First-principles data

When N5 Ti3 (P4/nmm, #129) is calculated with r²SCAN, the volume is 10.5 Å³/atom.
We ran r²SCAN+rVV10 on I1 N1 O1 W1 (Pnma, #62) and found that its calculated smallest direct gap is 0.58 eV.
When Co2 Ge1 O8 P1 Pb1 Tl1 (P2₁, #4) is calculated with r²SCAN+U, the calculated smallest direct gap is 3.28 eV.
When O5 Sr1 Ti2 (Cmcm, #63) is calculated with r²SCAN, the magnetization M is 0.00 μ_B/atom.
When chromium sesquioxide (Cr₂O₃) (R3̄c, #167) (temperature: 300, grain: 20) is calculated with Boltzmann equation in r²SCAN+U, the mean fractional linewidth ⟨Γ/ω⟩ at T = 300 K from the r2SCAN+U phonon Boltzmann equation is 0.45 % and the wave-like tunneling fraction of the lattice thermal conductivity at 300 K from the Boltzmann transport equation with r2SCAN+U is 0.34 %.
Measurements on Al0.8In0.2N (alloy, P63mc) find a band gap of 4.24 eV (film, along c, 300 K, spectroscopic ellipsometry) and a band gap of 4.44 eV (film, in the basal plane, 300 K, spectroscopic ellipsometry). When InAl4N5 (Pna21) is calculated with HSE06, the calculated smallest direct gap is 4.22 eV, the calculated energy gap including spin-orbit interaction is 4.22 eV, the mass density is 4.33 g/cm^3 and the ΔE vs. competing phases is 33 meV atom⁻¹.
When α-copper(I) gallium oxide (temperature: 300) is calculated with HSE06, the BTE-predicted c-direction phonon thermal conductivity κ_ph at 300 K in HSE06 is 44.54 W/mK and the relative increase in HSE06 κ_ph at T = 300 K with all elements monoisotopic is 1.7 %.
We ran PBEsol on Au4 Li1 Sc3 (Im3̄m, #229) and found that its B_0 is 105 GPa.
When S10 Se5 Si4 Sn8 Te1(021) (P1, #1) is calculated with r²SCAN, the surface energy is 0.14 J m⁻².
We ran r²SCAN+rVV10 on As1 C5 Na1 O1 (R3m, #160) and found that its calculated electronic band gap is 0.53 eV.
We ran HSE06 on La2 N3 Nb1 O3 Ti1 (Pm, #6) and found that its formation energy per atom is -2.40 eV per atom.
In the lab, Mg2SiO4 (Pnma) shows a formation enthalpy of -2174 kJ/mol (298 K). When dimagnesium silicate (Mg₂SiO₄) (Cmc2₁, #36) is calculated with r²SCAN, the formation energy per atom is -2.87 eV per atom.
When Cd1 Hg2 S3 Se1 Zn1 (P1, #1) is calculated with HSE06, the calculated smallest direct gap is 1.26 eV.
We ran r²SCAN+rVV10 with the gap of HSE06, with independent particles on Rb2In2TeS3 (C2/c) and found that its Im(ñ) of the film at 193 nm is 1.43 and its refractive index n of the film at 193 nm is 2.36.
When Al2 Rh1 Ru1(210) (Fm3̄m, #225) is calculated with PBEsol, the surface energy is 2.86 J m⁻².
When dialuminium titanium pentaoxide (Al₂TiO₅) (Pnnm, #58) is calculated with HSE06, the volume is 11.7 Å³/atom.
When Li2 S2 Sn1 (P3̄m1, #164) is calculated with r²SCAN, the volume is 19.6 Å³/atom.
We ran r²SCAN on O9 Ta2 Ti2(105) (I4₁/amd, #141) and found that its surface energy is 1.10 J m⁻².
When O38 Ti1 W18 (P3, #143) is calculated with r²SCAN, the elastic shear modulus is 136 GPa and the E is 343 GPa.
We ran r²SCAN+U on Cs3 Ni1 O3 (C2/m, #12) and found that its formation energy per atom is -1.26 eV per atom.
When N1 V3 (P2₁, #4) (spin-orbit: if heavy) is calculated with r²SCAN, the ω_log is 27.7 meV, the clean-limit λ_L (r2SCAN, SOC-corrected where applicable) is 81 nm, the ξ_0 (clean limit, r2SCAN + any SOC correction) is 710 nm and the λ × mean-squared phonon energy from r2SCAN (SOC correction included, if any) is 433 meV².
When BaLaScZrO6 (R3) is calculated with r²SCAN, the mass density is 5.96 g/cm^3, the ΔE vs. competing phases is 41 meV atom⁻¹ and the cohesive energy is 6.95 eV per atom.
When Cd2Ge2AsP3 (Pc) is calculated with G₀W₀@r²SCAN, the hole Fermi-surface complexity factor from one-shot GW is 1.3, the single-shot GW effective mass of holes in the lightest direction is 0.20 m0, the m_h* (G0W0, heaviest direction) is 1.11 m0, the assured hole complexity factor (G0W0) is 1.3 and the assured G0W0 hole DOS effective mass is 0.50 m0.
We ran r²SCAN+rVV10 on Bi1 Hf1 Pt1 (F4̄3m, #216) and found that its formation energy per atom is -0.50 eV per atom.
Experimentally, CuZn (Pm-3m) has a shear modulus of 36.9 GPa (298 K, Hill average of single-crystal elastic constants, ultrasonic). Experimentally, CuZn (bcc) has a Young's modulus of 98.067 GPa (polycrystal). When CuZn (P-6m2) is calculated with r²SCAN+rVV10, the elastic shear modulus is 46 GPa and the E is 123 GPa.
When Au3 Te4 V1 (P4̄3m, #215) is calculated with r²SCAN+rVV10, the mass density is 8.12 g/cm^3, the ΔE vs. competing phases is 104 meV atom⁻¹ and the cohesive energy is 3.44 eV per atom.
When Ba2 I2 O1 (Ibam, #72) is calculated with r²SCAN+rVV10, the calculated smallest direct gap is 3.41 eV.
We ran G0W0 with the Bethe-Salpeter equation (from r²SCAN) on Ca2Hf5O12 (P-1) and found that its G0W0-BSE energy of the first direct exciton is 6.01 eV and its calculated excitonic binding energy entering the optical bandgap is 0.80 eV.
We ran r²SCAN on Co7 Ga1 Ni8(101) (I4/mmm, #139) and found that its surface energy is 2.38 J m⁻².
As measured, InS (Pnnm) has a density of 5.18 g/cm³. When InS (R3m) is calculated with r²SCAN+rVV10, the mass density is 4.63 g/cm^3 and the cohesive energy is 3.54 eV per atom.
We ran Boltzmann transport with scattering in proportion to the density of states (r²SCAN's bands fitted to HSE06's, with spin-orbit coupling) on C11b molybdenum digermanide and found that its undoped Seebeck coefficient at 600 K (scattering rate proportional to the DOS) is 20 μV/K, its S (n-type, 10²⁰ cm⁻³, 600 K, τ ∝ 1/DOS) is 23 μV/K and its Seebeck coefficient at 600 K and a hole concentration of 10²⁰ cm⁻³ (scattering rate proportional to the DOS) is 17 μV/K.
Experiment gives YbB2 (P6/mmm) a density of 9.47 g/cm³ (hexagonal, theoretical density). We ran r²SCAN on AlB2-type ytterbium diboride and found that its mass density is 9.32 g/cm^3, its ΔE vs. competing phases is 16 meV atom⁻¹, its cohesive energy is 5.30 eV per atom and its Fermi-level density of states is 1.57 per eV per atom.